| Crystal | Symmetry | Case | Theory | Remark | Result | observed |
|---|---|---|---|---|---|---|
| CdHg3Zn2Te6 | P1, #1 | - | Stillinger-Weber (force field) | - | transverse sound velocity vt of the polycrystalline aggregate 1.562 km/s; Debye temperature derived from elastic moduli 164.6 K | - |
| cubic inverse perovskite Ca3GeO | - | - | DFT-PBEsol | - | lattice parameter a 4.677 Å; crystallographic density Dx 3.391 g/cm^3; avg. NN distance rNN 2.532 Å; avg. distance from Ge to its 12 NNs 3.307 Å | a = 4.728 Å (diffraction) |
| GeSi8C3 | P3m1, #156 | - | DFT-PBEsol | - | mean density of states in a window of roughly ±0.4 eV centred on EF 0.217 states/eV per atom | - |
| YCo2Ge2 | I4/mmm, #139 | As replacing Ge, 1 out of 10 | DFT-r2SCAN | doubtful: the average over energy may be far from the value at the Fermi level itself, and can even change the other way | mean density of states in a window of roughly ±0.4 eV centred on EF 0.603 states/eV per atom | - |
| Co2Ni3Si10 | C2/m, #12 | neutral Si interstitial, 45-atom cell, chemical potentials of the pure elements | DFT-r2SCAN | doubtful: it includes the strain energy of another functional's geometry | energy of formation 3.93 eV | - |
| zinc-blende InP | - | (110)-oriented surface, 4.2 Å thick film | MACE-MPA-0+D3(BJ) (machine-learned potential) | - | γ_surf 0.68 J m⁻² | surface energy 0.86 J/m² ((110) face, fracture surface energy) |
| ordered Sc0.6In0.4N | Immm, #71 | - | RPBE | - | direction-averaged hole mass mh (harmonic mean) 0.546 m₀ | - |
| Cr2VO4 | Fd-3m, #227 | - | DFT-PBEsol | - | formation enthalpy -1.87 eV per atom | - |
| hexagonal ZnSe | - | (11-20)-oriented surface, 7.9 Å thick film | DFT-PBEsol | - | EA 3.69 eV | ZnSe (cubic, F-43m): electron affinity 4.09 eV |
| ordered AlP0.25As0.75 | Amm2, #38 | neutral Al interstitial, 64-atom cell, chemical potentials of the pure elements | DFT-PBEsol | - | energy of formation 2.86 eV | - |
| MnFe | P4/mmm, #123 | (110)-oriented surface, 8.6 Å thick film | DFT-PBEsol | doubtful | mean density of states in a window of roughly ±0.2 eV centred on EF 1.805 states/eV per atom | - |
| SnO2 | P42/nmc | (100) surface, 10.8 Å film | DFT (LDA) | - | ionization potential (IP) 6.99 eV | SnO2 (P42/mnm): ionisation energy 8.6 eV |
| Li | Im-3m, #229 | - | DFT-r2SCAN | - | lattice parameter a 3.478 Å | a = 3.51 Å (bcc, 298 K) |
| TiGeSb | - | (100) film, about 7 Å thick | DFT-PBE | - | mean density of states in a window of roughly ±0.2 eV centred on EF 0.747 states/eV per atom | - |
| Al3PAs2 | P3m1 | (11-20) surface, 9.9 Å film | HSEsol | - | EA 4.43 eV | - |
| TaWN2 | Imm2 | (100) surface, 5.8 Å film | DFT-PBEsol | - | γ_surf 2.69 J m⁻² | - |